Simulation summary

The (110) surface of MoRu2Al (Fm-3m) (6.4 Å film) was studied in PBE (remark: doubtful: it includes the strain energy of another functional's geometry), where its specific surface energy equals 2.1 J m-2. Sn incorporated on the Al sublattice (4-fold site) in Al2CS (P3m1) (sublattice concentration 1/18) was studied in PBE+D3, where its largest local spin magnetic moment μ_spin equals 0.189 Bohr magnetons. A neutral vacant S site (site 1 of 4) in TaWS4 (Cm) (36-atom supercell, elemental reference states) was studied in optB88-vdW (remark: doubtful: it includes the strain energy of another functional's geometry), where its formation enthalpy equals 3.5 eV. Within PBEsol, the (010) face of PdIn2 (I4/mmm) (7.3 Å thick layer) is found to have a computed energy gap of 0.0 eV. Within rev-vdW-DF2, beta-V2O5 (P21/m) is found to have a volume of 12 A^3/atom. Measurements on V2O5 (Pmmn) find a volume of 12.91 Å³/atom (diffraction). Within PBEsol, a neutral vacant N site (site 3 of 3) in ordered Hf0.6Zr0.4N (Immm) (30-atom supercell) is found to have a mean radial shift ⟨Δr⟩ of the defect's first neighbours (negative if inward) of 0.046 angstrom and a max. displacement of host atoms of 0.072 angstrom. A (0001) slab of silicon(IV) oxide (SiO2) (thickness ~7 Å, Se replacing the outermost O atoms) was studied in PBE+D3(BJ), where its computed energy gap equals 2.4 eV. Within HSE06@PBE, ordered AlAs0.125P0.125Sb0.75 (Amm2) is found to have a computed energy gap of 1.3 eV. The (010) surface of NbVO5 (Cm) (9.2 Å film) was studied in HSE06, where its electron affinity equals 4.6 eV. The (001) face of cotunnite-type barium dichloride (9.4 Å thick layer) was studied in PBEsol+D3, where its E_vac − E_VBM equals 7.0 eV. The (010) face of Fe2Co (Fmmm) (9.9 Å thick layer) was studied in PBEsol, where its specific surface energy equals 2.7 J m-2. A neutral C interstitial in Ti3MoAl8 (Imm2) (24-atom supercell) was studied in vdW-DF-cx, where its near-Fermi-level density of states (DOS, window half-width ≈ 0.4 eV) equals 0.514 states/eV per atom.